r2SCAN run on TiIrCoAl [F-43m, no. 216], at p = 16 GPa (remark: without LO-TO splitting) finished: highest optical phonon frequency at Γ = 368 1/cm
PET-OMat-S (machine-learned potential) run on Mn3Ni [Pm-3m] (remark: without LO-TO splitting) finished: highest optical phonon frequency at Γ = 257 1/cm
SevenNet-l3i5 (machine-learned potential) run on BaNb2O6 [C2/m], -1.6% uniaxial strain along [001] (remark: without LO-TO splitting) finished: highest optical phonon frequency at Γ = 824 1/cm
PET-OMAD-S (machine-learned potential) run on SbInSe3 [P21/m, no. 11] (remark: without LO-TO splitting) finished: highest optical phonon frequency at Γ = 196 1/cm
PBEsol run on Ta2IrCo5 [Amm2, no. 38] (remark: without LO-TO splitting) finished: highest optical phonon frequency at Γ = 292 1/cm
HSE06 run on VTl2F4 [I4/mmm, no. 139] (remark: without LO-TO splitting) finished: highest optical phonon frequency at Γ = 431 1/cm
PET-OMAD-S (machine-learned potential) run on Cd3AsBr2Cl [Pm] (remark: without LO-TO splitting) finished: highest optical phonon frequency at Γ = 248 1/cm
LDA+SOC run on CsCl-type PdIn, uniaxial strain ∥ [111]: +1.5% (remark: without LO-TO splitting) finished: highest optical phonon frequency at Γ = 154 1/cm
PBEsol run on Ca2Co4B4ON [Cmmm, no. 65], uniaxial strain ∥ [100]: -2.4% (remark: without LO-TO splitting) finished: highest optical phonon frequency at Γ = 1196 1/cm
PBEsol run on SrN6 [Fddd, no. 70], at p = 5 GPa (remark: without LO-TO splitting) finished: highest optical phonon frequency at Γ = 2204 1/cm
PBEsol run on FeSi [Pm-3m], +3% biaxial strain in the (001) plane, other dimensions held (remark: without LO-TO splitting) finished: highest optical phonon frequency at Γ = 277 1/cm; vs experimental value: unstrained FeSi (cubic B20, P213): highest zone-centre phonon = 454 cm⁻¹ (single crystal, 4 K, far-infrared reflectivity)
r2SCAN run on MgCdTeS [Pm] (remark: without LO-TO splitting) finished: highest optical phonon frequency at Γ = 334 1/cm
rev-vdW-DF2 run on AlB2N3 [Cm, no. 8], at p = 10 GPa (remark: without LO-TO splitting) finished: highest optical phonon frequency at Γ = 1333 1/cm
MACE-MPA-0 (machine-learned potential) run on BaFeAsO6 [P312] (remark: not the ground state; without LO-TO splitting) finished: highest optical phonon frequency at Γ = 597 1/cm
PET-MAD-S 1.6+D3(BJ) (machine-learned potential) run on KRbLiVTe4 [I-4, no. 82] (remark: without LO-TO splitting) finished: highest optical phonon frequency at Γ = 326 1/cm
SevenNet-l3i5 (machine-learned potential) run on CaLa2GeO [P4/mmm, no. 123] (remark: without LO-TO splitting) finished: highest optical phonon frequency at Γ = 329 1/cm
MACE-MPA-0+D3(BJ) (machine-learned potential) run on wolframite-type NiMoO4 [P2/c, no. 13], (001) in-plane biaxial strain of -3% (remark: not the ground state; without LO-TO splitting) finished: highest optical phonon frequency at Γ = 848 1/cm; vs experimental value: unstrained NiMoO4 (P2/c): highest zone-centre phonon = 852 cm⁻¹ (polycrystal, 295 K, Raman spectroscopy)
PBEsol run on ScNaSe2 [R3m, no. 160] (remark: without LO-TO splitting) finished: highest optical phonon frequency at Γ = 290 1/cm
PBEsol run on WSi3O8 [Immm, no. 71] (remark: without LO-TO splitting) finished: highest optical phonon frequency at Γ = 904 1/cm
HSE06 run on ordered Sr0.5Ca0.5ZrO3 [Imm2, no. 44] (remark: without LO-TO splitting) finished: highest optical phonon frequency at Γ = 803 1/cm
r2SCAN+D3(BJ) run on BeCdO2 [P-4m2, no. 115] (remark: without LO-TO splitting) finished: highest optical phonon frequency at Γ = 723 1/cm
PET-OMAD-S (machine-learned potential) run on VBiO5 [C2/c] (remark: without LO-TO splitting) finished: highest optical phonon frequency at Γ = 870 1/cm
r2SCAN run on ReCrB2 [Amm2] (remark: without LO-TO splitting) finished: highest optical phonon frequency at Γ = 769 1/cm
PBEsol run on ordered GaP0.8As0.2 [R3m, no. 160] (remark: without LO-TO splitting) finished: highest optical phonon frequency at Γ = 378 1/cm